PET-OMat-S (machine-learned potential) run on AuInSn2 (P-3m1) finished: Hill shear modulus = 6.82 GPa, polycrystalline Young's modulus (Hill) = 19.00 GPa, elastic tensor component C11 = 44.48 GPa, elastic tensor component C12 = 33.56 GPa, elastic tensor component C13 = 25.36 GPa, elastic tensor component C33 = 28.32 GPa
MACE-MPA-0 (machine-learned potential) run on Ni2GeSi (P2_1/m) finished: Hill shear modulus = 65.97 GPa, polycrystalline Young's modulus (Hill) = 172.5 GPa
MACE-MPA-0 (machine-learned potential) run on Cu2CdZn2O5 (R3m) finished: Hill shear modulus = 24.49 GPa, polycrystalline Young's modulus (Hill) = 68.50 GPa, elastic tensor component C11 = 156.2 GPa, elastic tensor component C12 = 92.44 GPa, elastic tensor component C13 = 82.16 GPa, elastic tensor component C33 = 189.8 GPa
PBEsol run on aluminum gallium nitride (AlGaN2) (P4/mmm) finished: Hill shear modulus = 184.0 GPa, polycrystalline Young's modulus (Hill) = 442.9 GPa, elastic tensor component C11 = 545.6 GPa, elastic tensor component C12 = 28.25 GPa, elastic tensor component C13 = 173.5 GPa
SevenNet-0 (machine-learned potential) run on PbSrTi2O6 (Fm-3m) finished: Hill shear modulus = 91.59 GPa, polycrystalline Young's modulus (Hill) = 232.1 GPa, elastic tensor component C11 = 286.1 GPa, elastic tensor component C12 = 106.0 GPa, elastic tensor component C44 = 92.65 GPa, Poisson's ratio (Hill) = 0.267
PBEsol run on indium gallium aluminum arsenide (In2Ga3AlAs6) (P3m1) (remark: doubtful) finished: Hill shear modulus = 28.68 GPa, polycrystalline Young's modulus (Hill) = 74.80 GPa, elastic tensor component C11 = 101.2 GPa, elastic tensor component C12 = 53.76 GPa, elastic tensor component C13 = 33.82 GPa, elastic tensor component C33 = 127.5 GPa
PBE run on BaTiO3 (Pm-3m), on the lattice of BaTaO3 finished: Hill shear modulus = 90.72 GPa, polycrystalline Young's modulus (Hill) = 218.9 GPa, elastic tensor component C11 = 213.7 GPa, elastic tensor component C12 = 79.66 GPa, elastic tensor component C44 = 111.1 GPa [experiment: unstrained BaTiO3 (cubic, Pm-3m): Young's modulus = 120 GPa (ceramic, above Tc), C11 = 214 GPa, C12 = 140 GPa, C44 = 108 GPa (single crystal, paraelectric phase); unstrained BaTiO3 (tetragonal, P4mm): shear modulus = 67 GPa (polycrystal, 293 K)]
SevenNet-0 (machine-learned potential) run on Li2SrMgP2O8 (P-3) finished: Hill shear modulus = 46.59 GPa, polycrystalline Young's modulus (Hill) = 118.2 GPa, elastic tensor component C11 = 154.0 GPa, elastic tensor component C12 = 62.95 GPa, elastic tensor component C13 = 50.15 GPa, elastic tensor component C33 = 135.5 GPa
PET-OMat-S (machine-learned potential) run on TaNb3As2P2 (Cm) finished: Hill shear modulus = 97.53 GPa, polycrystalline Young's modulus (Hill) = 247.0 GPa
PBE run on PbSiC2 (P63mc) finished: Hill shear modulus = 92.89 GPa, polycrystalline Young's modulus (Hill) = 226.1 GPa, elastic tensor component C11 = 262.8 GPa, elastic tensor component C12 = 73.20 GPa, elastic tensor component C13 = 51.12 GPa
Stillinger-Weber (force field) run on Hg2SSe (Cc) finished: Hill shear modulus = 21.29 GPa, polycrystalline Young's modulus (Hill) = 57.06 GPa, frequency of the highest optical mode at Γ in the computed cell = 338.0 1/cm, relative energy E_rel (reference: Pmc21 ordering) = 1.912 meV atom⁻¹, Poisson's ratio (Hill) = 0.340, longitudinal sound speed in the polycrystalline material = 3.312 km/s
r2SCAN run on GeSiO4 (C222_1) finished: Hill shear modulus = 32.73 GPa, polycrystalline Young's modulus (Hill) = 62.72 GPa
rev-vdW-DF2 run on cubic boron phosphide finished: Hill shear modulus = 162.8 GPa, polycrystalline Young's modulus (Hill) = 366.1 GPa, elastic tensor component C11 = 340.2 GPa, elastic tensor component C12 = 73.68 GPa, elastic tensor component C44 = 186.1 GPa [experiment: shear modulus = 136 GPa, Young's modulus = 362 GPa (polycrystal, nanoindentation), C11 = 315 GPa (zincblende), C12 = 100 GPa (293 K), C44 = 160 GPa (293 K)]
PBEsol run on SiGe11 (P3m1) finished: Hill shear modulus = 47.43 GPa, polycrystalline Young's modulus (Hill) = 115.9 GPa, elastic tensor component C11 = 138.1 GPa, elastic tensor component C12 = 39.78 GPa, elastic tensor component C13 = 27.32 GPa, elastic tensor component C33 = 159.4 GPa
GFN1-xTB (tight binding) run on indium gallium phosphide (InGa2P3) (Imm2) finished: Hill shear modulus = 35.56 GPa, polycrystalline Young's modulus (Hill) = 91.53 GPa, Poisson's ratio (Hill) = 0.287, empirical Vickers hardness estimate = 5.370 GPa, longitudinal sound speed in the polycrystalline material = 5.383 km/s, transverse wave speed c_T in a polycrystalline solid = 2.942 km/s
rigid-ion Morse (force field) run on ZrTiO4 (R-3m) finished: Hill shear modulus = 99.00 GPa, polycrystalline Young's modulus (Hill) = 263.6 GPa, elastic tensor component C11 = 387.7 GPa, elastic tensor component C12 = 169.1 GPa, elastic tensor component C13 = 222.1 GPa, elastic tensor component C33 = 343.9 GPa [experiment: ZrTiO4 (alloy, Pbcn): Young's modulus = 161 GPa (impulse excitation on ceramics of several porosities)]
LDA run on LaLuO3 (P3m1) finished: Hill shear modulus = 36.41 GPa, polycrystalline Young's modulus (Hill) = 101.0 GPa, elastic tensor component C11 = 241.5 GPa, elastic tensor component C12 = 171.6 GPa, elastic tensor component C13 = 102.0 GPa
PET-OMat-S (machine-learned potential) run on platinum nickel silicide (PtNiSi4) (R-3m) finished: Hill shear modulus = 19.69 GPa, polycrystalline Young's modulus (Hill) = 56.35 GPa, elastic tensor component C11 = 161.8 GPa, elastic tensor component C12 = 110.7 GPa, elastic tensor component C13 = 131.1 GPa, elastic tensor component C33 = 164.8 GPa
PBEsol run on zinc aluminate (Fd-3m), lattice parameters set to ZnGa2O4 values finished: Hill shear modulus = 93.30 GPa, polycrystalline Young's modulus (Hill) = 227.3 GPa, elastic tensor component C11 = 214.4 GPa, elastic tensor component C12 = 94.52 GPa, elastic tensor component C44 = 125.5 GPa [experiment: unstrained ZnAl2O4 (gahnite, Fd-3m): shear modulus = 95.1 GPa (Voigt-Reuss-Hill average, Brillouin scattering); unstrained ZnAl2O4 (spinel, Fd-3m): Young's modulus = 242 GPa (ceramic, fully dense), C11 = 295 GPa (single crystal, 298 K, Brillouin scattering), C12 = 163 GPa (single crystal, 298 K, Brillouin scattering), C44 = 139 GPa (single crystal, 298 K, Brillouin scattering)]
PET-OMAD-S (machine-learned potential) run on ZrGe4SiN8 (R3m) finished: Hill shear modulus = 118.2 GPa, polycrystalline Young's modulus (Hill) = 303.8 GPa, elastic tensor component C11 = 427.9 GPa, elastic tensor component C12 = 155.8 GPa, elastic tensor component C13 = 124.3 GPa, elastic tensor component C33 = 454.3 GPa
PBEsol run on AlAsO4 (I-4), on the lattice of AlPO4 finished: Hill shear modulus = 16.17 GPa, polycrystalline Young's modulus (Hill) = 39.80 GPa, elastic tensor component C11 = 56.97 GPa, elastic tensor component C12 = -7.09 GPa, elastic tensor component C13 = 20.47 GPa
PET-MAD-S 1.6 (machine-learned potential) run on gallium aluminum phosphide (Ga4AlP5) (I-4m2) finished: Hill shear modulus = 48.96 GPa, polycrystalline Young's modulus (Hill) = 121.6 GPa, elastic tensor component C11 = 153.3 GPa, elastic tensor component C12 = 25.78 GPa, elastic tensor component C13 = 56.55 GPa, elastic tensor component C33 = 123.3 GPa
PET-MAD-S 1.6 (machine-learned potential) run on Si3C2Ge (Cmc2_1) finished: Hill shear modulus = 115.2 GPa, polycrystalline Young's modulus (Hill) = 276.5 GPa, Poisson's ratio (Hill) = 0.201, empirical Vickers hardness estimate = 17.39 GPa, longitudinal sound speed in the polycrystalline material = 8.973 km/s, transverse wave speed c_T in a polycrystalline solid = 5.492 km/s
vdW-DF-cx run on zinc-blende MgSe (F-43m) finished: Hill shear modulus = 15.36 GPa, polycrystalline Young's modulus (Hill) = 41.38 GPa, ΔE relative to the WZ phase = 5.49 meV atom⁻¹, Poisson's ratio (Hill) = 0.347, longitudinal sound speed in the polycrystalline material = 4.552 km/s